Computed values

Q: What does r2SCAN+D3(BJ) give for Ag on the Zn site (Ag<sub>Zn</sub>) (site 2 of 3) in orthorhombic magnesium zinc oxide MgZnO<sub>2</sub> in No. 25 (1 out of 8)?
A: The total spin moment per cell is 1 μ_B and the largest on-site spin moment is 0.297 μ_B.

Task: estimate the PBEsol+U+SOC result for a (100)-oriented film of yttrium hafnium antimonide YHfSb (slab thickness of about 8 Å, surface indexed in the ordered cell).
Answer: E<sub>vac</sub> − E<sub>F</sub> 3.75 eV

Task: estimate the MS-PBEl result for Br on the Te site (Br<sub>Te</sub>) in rhombohedral palladium telluride Pd<sub>2</sub>Te<sub>3</sub> in No. 167 (1 out of 18) (remark: doubtful: it includes the strain energy of another functional's geometry).
Answer: energy of substitution 0.50 eV

Q: What does TASK give for As on the Se site (As<sub>Se</sub>) in rhombohedral Sb<sub>2</sub>S<sub>2</sub>Se in No. 160 (1 out of 7)?
A: The calculated maximum gap around the Fermi energy is 0.883 eV and the calculated gap between the highest occupied and lowest unoccupied levels is 0.000 eV.
Measurements on Sb2S2Se (alloy, Pnma) find a band gap of 1.42 eV (film, optical transmission).

Q: What does DFT (PBEsol) give for tetragonal Al<sub>2</sub>S<sub>2</sub>Te in No. 109?
A: The elastic modulus C<sub>33</sub> is 52.08 GPa, the elastic modulus C<sub>44</sub> is 21.84 GPa, the ω<sub>max</sub>(Γ) of the simulation cell is 474.5 cm^-1, the ν<sub>H</sub> is 0.209, the polycrystalline longitudinal sound velocity is 4.083 km s⁻¹ and the v<sub>t</sub> (polycrystal) is 2.475 km s⁻¹.

Q: What does DFT (PBEsol) give for a neutral Si monovacancy (V<sub>Si</sub>) (next to 4 Ge) in orthorhombic Si<sub>4</sub>CGe<sub>3</sub> in No. 25 (32-atom supercell, elemental reference states) (remark: doubtful: it includes the strain energy of another functional's geometry)?
A: The formation energy E<sub>f</sub> is 1.38 eV.

Task: estimate the HSE06 hybrid DFT result for Li substituting for Ga in Ga2S2Te in I41md (1 in 12) (remark: doubtful: it includes the strain energy of another functional's geometry).
Answer: energy of substitution 0.50 eV

Task: estimate the PBEsol+DMFT result for a (0001) film of Mg6Ir2Rh (about 8 Å thick (on the ordered crystal's own axes)).
Answer: highest long-lived on-site d-electron moment in the paramagnetic (PM) phase 0.029 μ_B, largest instantaneous d-shell magnetic moment 0.893 μ_B and ratio of the quasiparticle effective mass to the band mass 1.015

Task: estimate the r2SCAN+D3(BJ)-ATM result for orthorhombic Mg<sub>2</sub>GaPN<sub>4</sub> in No. 31.
Answer: low-frequency dielectric constant 8.6

Task: estimate the r2SCAN meta-GGA result for the (11-20) surface of HfAuAl in P-6m2 (11.0 Å film).
Answer: DOS near E<sub>F</sub> (about ±0.2 eV) 0.686 states/eV per atom

Q: What does DFT (PBEsol) give for Ba on the Lu site (Ba<sub>Lu</sub>) in trigonal LuH<sub>3</sub> (lutetium trihydride) in No. 165 (1 out of 6)?
A: The calculated gap between the highest occupied and lowest unoccupied levels is 0.000 eV.

Task: estimate the r2SCAN+rVV10 result for a (10-10) slab of trigonal K<sub>2</sub>Mg<sub>2</sub>Si<sub>2</sub>O<sub>7</sub> in No. 162 (slab thickness = 13.2 Å).
Answer: surface energy σ 1.00 J m⁻²